Simulation summary

When Cd2 Hg1 S2 Se1 in P3m1, no. 156 is calculated with RPBE (remark: doubtful: it includes the strain energy of another functional's geometry), the energy of formation is -0.53 eV/atom. When the (111) surface plane of diamond-cubic germanium (H-passivated thin film, t = 16.6 Å) is calculated with DFT-r2SCAN, the ionization energy is 4.56 eV. When a 2D slab of Sb4 Se3 Te3 in Cm, no. 8 (2 layers thick) is calculated with CHGNet 0.3.0+D3(BJ) (machine-learned potential), the cleavage energy is 0.39 J/m2. We ran AM05 on phosphorus replacing carbon in C1 Si3 in R-3m, no. 166 (substituted fraction x = 1/8) (remark: doubtful: it includes the strain energy of another functional's geometry) and found that its substitution energy is -0.68 eV. When the (110) surface plane of Mo1 N2 W1 in I4mm, no. 107 (film 4.0 angstroms in thickness) is calculated with DFT-PBE, the calculated band gap is 0.00 eV. When manganese diboride (MnB2) in P6/mmm, no. 191 is calculated with DFT-PBEsol, the lattice constant a is 2.987 Å and the lattice constant c is 2.886 Å. Experimentally, it has a = 3.006, c = 3.037 Å (powder X-ray diffraction). We ran PET-OMAD-S+D3(BJ) (machine-learned potential) on S4 Se5 in P1, no. 1 (remark: doubtful: the cell and its end members may not have kept one structure) and found that its energy of mixing from Se and S in the P3221 structure is 35.38 meV/atom. We ran DFT-PBE on the (100) surface plane of Au1 Pb2 Sn2 in Aea2, no. 41 (film 13.9 angstroms in thickness) and found that its surface energy is 0.39 J/m2. We ran DFT-r2SCAN on the (001) surface plane of α-NaHg (film 10.7 angstroms in thickness) and found that its density of states within about 0.2 eV of the Fermi level is 0.368 states/eV per atom. When Mo1 O4 W1 in Cm, no. 8 is calculated with r2SCAN+D3(BJ), the bulk modulus is 111 GPa. When a neutral Ge vacancy in CaGaGe in P63/mmc (36-atom cell) is calculated with DFT-PBE, the density of states within about 0.4 eV of the Fermi level is 0.260 states/eV per atom. We ran DFT-r2SCAN on cadmium replacing silver (site 2 of 2) in Ag3 Cu3 Sn2 in Pmm2, no. 25 (1 in every 12, with -0.75% equibiaxial strain parallel to (100) in the ordered crystal's frame) and found that its density of states within about 0.4 eV of the Fermi level is 0.241 states/eV per atom.